Computed values

[hybrid DFT (HSE06)] C₅Si₃ (Pm): calculated direct band gap = 2.923 eV
[HISS] Be4CdTe5 (I-4m2), +0.8% uniaxial strain along [001]: calculated direct band gap = 2.765 eV, E(ε) − E(0) = 0.360 meV/atom, axial stress under uniaxial loading (tensile positive) = 0.596 GPa
[PBE0] wurtzite CdO, under uniaxial strain of +2% in the [11̄00] direction: calculated direct band gap = 1.751 eV; vs observed: unstrained CdO (Fm-3m): smallest direct gap 2.28 eV
[HSE06+D3(BJ)] PtNa₂I₆ (R3̄), under uniaxial strain of -1.5% in the [112̄0] direction: calculated direct band gap = 2.026 eV, E(ε) − E(0) = 0.537 meV/atom, axial stress under uniaxial loading (tensile positive) = -0.355 GPa
[hybrid DFT (HSE06)] Mg₂BN₂Cl (C2/c), in the Mg₂BN₂Br lattice: calculated direct band gap = 5.016 eV
[hybrid DFT (HSE06)] CrMo₂S₂Se₄ (P3m1), (0001) in-plane biaxial strain of -3% (remark: not the ground state; doubtful): calculated direct band gap = 0.277 eV
[hybrid DFT (HSE06)] Ba₂As₂O₇ (Imma): calculated direct band gap = 2.377 eV
[hybrid DFT (HSE06)] LiYSe2 (P-3m1): calculated direct band gap = 3.145 eV
[HSEsol] Sr4Bi2O (I4/mmm): calculated direct band gap = 1.536 eV
[DFT (PBEsol)] Au₄K₆BrCl (I4/mmm): calculated direct band gap = 0.570 eV
[hybrid DFT (HSE06)] InLiAg₂Br₂Cl₄ (P1): calculated direct band gap = 3.030 eV
[rVV10] AcMgGeBr (R3̄m), under 1.5 GPa pressure: calculated direct band gap = 0.951 eV
[PBE0] cubic CaCsBr₃, under uniaxial strain of -0.5% in the [001] direction: calculated direct band gap = 6.699 eV
[DD-RSH-CAM] WScN₃ (Ama2), in the YWN₃ lattice: calculated direct band gap = 2.257 eV
[B3LYP] CsKHgO2 (I4mm), on the lattice of CsRbHgO2: calculated direct band gap = 3.768 eV
[HSE06+D3(BJ)] MgTe (R3̄m), under uniaxial strain of -1% in the [112̄0] direction: calculated direct band gap = 3.002 eV; vs observed: unstrained MgTe (F-43m): band gap 3.6 eV